Computed values

Calculations on orthorhombic Ge2SSe in Pmn2_1, orthorhombic with rVV10 yield a calculated widest gap near the Fermi level of 1.023 eV and a calculated gap between filled and empty levels of 1.023 eV. As measured, Ge2SSe (alloy, Pnma) has a band gap of 1.28 eV (optical absorption).
Calculations on Ba replacing Rb (Ba_Rb) (site 1 of 2) in rhombohedral Sn2Rb2O3 in R-3m, rhombohedral (1/8 substitution) with HSE06 yield a calculated widest gap near the Fermi level of 1.311 eV, a calculated gap between filled and empty levels of 0.000 eV and a largest spin moment on one atom of 0.041 μB.
With GGA-PBE, we obtain for Zn replacing Ga (Zn_Ga) in rhombohedral AlGaLa2O6 in R-3, rhombohedral (1/4 substitution) a calculated widest gap near the Fermi level of 4.262 eV and a calculated gap between filled and empty levels of 0.000 eV.
With revPBE, we obtain for As substituting for Sb in Al3InSb4 in P-43m (1 in 16) a calculated widest gap near the Fermi level of 1.014 eV and a calculated gap between filled and empty levels of 1.014 eV.
Calculations on a sheet of MoO2Br2 with HSEsol yield a calculated widest gap near the Fermi level of 2.339 eV and a calculated gap between filled and empty levels of 2.339 eV.
With GGA-PBE, we obtain for tetragonal BST50 in P4mm, tetragonal a calculated widest gap near the Fermi level of 1.841 eV and a calculated gap between filled and empty levels of 1.841 eV. In experiments on Ba0.5Sr0.5TiO3 (alloy, Pm-3m), the optical gap is 3.05 eV (film, spin-coated at 5500 rpm on Si(100), annealed 850 C, reflectance Tauc plot).
With PBE+D3(BJ), we obtain for Sb replacing Ge (Sb_Ge) (site 1 of 2) in orthorhombic Ge3SiO8 in Cmmm, orthorhombic (1/6 substitution) (remark: doubtful) a calculated widest gap near the Fermi level of 1.015 eV.
Calculations on As substituting for Ge (next to 2 Ge and 2 Si) in SiGe in I-4m2 (6.67% As) with SCAN yield a calculated widest gap near the Fermi level of 0.708 eV and a calculated gap between filled and empty levels of 0.000 eV. Experiment gives Si0.5Ge0.5 (alloy, amorphous) an optical gap of 1.43 eV (film, hydrogenated a-Si,Ge:H, about 50 at.% Ge, magnetron sputtered, Tauc plot).
Calculations on Sb replacing Ti (Sb_Ti) in rhombohedral barium titanate (1/7 substitution) with r²SCAN yield a calculated widest gap near the Fermi level of 2.619 eV and a calculated gap between filled and empty levels of 0.000 eV. When undoped BaTiO3 (P4mm) is measured, the band gap is 3.05 eV (approximate value).
With HSE06@PBE, we obtain for cubic LiNaSiH6 in F-43m, cubic a calculated widest gap near the Fermi level of 2.648 eV and a calculated gap between filled and empty levels of 2.648 eV.
With r²SCAN0+D4, we obtain for In4NPAs2 in P1 (remark: doubtful: the step to a band edge, which was taken from another method's bands, may not hold here) a calculated widest gap near the Fermi level of 0.589 eV and a calculated gap between filled and empty levels of 0.589 eV.
With WC, we obtain for the neutral Cd vacancy (V_Cd) (site 5 of 6) in monoclinic Cd3S2Se in Cm, monoclinic (36 atoms/cell) (remark: doubtful: the moment doesn't fit the electron count, so bands are partly filled on this k-mesh) a calculated widest gap near the Fermi level of 1.081 eV and a calculated gap between filled and empty levels of 0.000 eV.
With HSE06@PBE, we obtain for K4AgAuSb2 in C2/m a calculated widest gap near the Fermi level of 1.546 eV and a calculated gap between filled and empty levels of 1.546 eV.
Calculations on As replacing Te (As_Te) (site 2 of 6) in triclinic Zn5CdTe6 in P1, triclinic (1/12 substitution) with GGA-PBEsol yield a calculated widest gap near the Fermi level of 1.000 eV and a calculated gap between filled and empty levels of 0.000 eV.
With HSE06@PBE, we obtain for C replacing N (C_N) in cubic germanium nitride in I-43d, cubic (1/16 substitution) a calculated widest gap near the Fermi level of 2.177 eV, a calculated gap between filled and empty levels of 2.177 eV, a net spin moment of the cell of 1 μB and a largest spin moment on one atom of 0.236 μB.
With GGA-PBEsol, we obtain for As replacing Te (As_Te) (next to 4 Cd) in trigonal Cd2MgSeTe2 in P3m1, trigonal (1/8 substitution) (remark: doubtful: the moment doesn't fit the electron count, so bands are partly filled on this k-mesh) a calculated widest gap near the Fermi level of 0.687 eV and a calculated gap between filled and empty levels of 0.000 eV.
With AM05, we obtain for the neutral Se vacancy (V_Se) in tetragonal Cd5S2Se2Te in I-4m2, tetragonal (30 atoms/cell) a calculated widest gap near the Fermi level of 0.904 eV and a calculated gap between filled and empty levels of 0.904 eV.
Calculations on rhombohedral CdPbSeTe in R3m, rhombohedral (+3% biaxial strain in the (0001) plane, indexed on the ordered cell) with HSE06@PBE yield a calculated widest gap near the Fermi level of 0.464 eV and a calculated gap between filled and empty levels of 0.464 eV.
Calculations on In2GaAlO6 in P-6m2 with r²SCAN yield a calculated widest gap near the Fermi level of 2.464 eV and a calculated gap between filled and empty levels of 2.464 eV.
With GGA-PBEsol, we obtain for S replacing N (S_N) (site 1 of 4) in monoclinic B3N2P in Cm, monoclinic (1/12 substitution) a calculated widest gap near the Fermi level of 0.601 eV and a calculated gap between filled and empty levels of 0.000 eV.
With r²SCAN, we obtain for a neutral O vacancy in KBa4Sb3O in I4/mcm (36-atom cell) a calculated widest gap near the Fermi level of 0.769 eV and a calculated gap between filled and empty levels of 0.000 eV.
With HSE06@PBE, we obtain for monoclinic RbCsB2C14 in Cm, monoclinic a calculated widest gap near the Fermi level of 0.676 eV and a calculated gap between filled and empty levels of 0.676 eV.
Calculations on TiSiC2 in R3m with r²SCAN yield a calculated widest gap near the Fermi level of 1.550 eV and a calculated gap between filled and empty levels of 1.550 eV.
Calculations on Ba2SrTi3O9 in P4mm with GGA-PBEsol yield a calculated widest gap near the Fermi level of 1.781 eV and a calculated gap between filled and empty levels of 1.781 eV.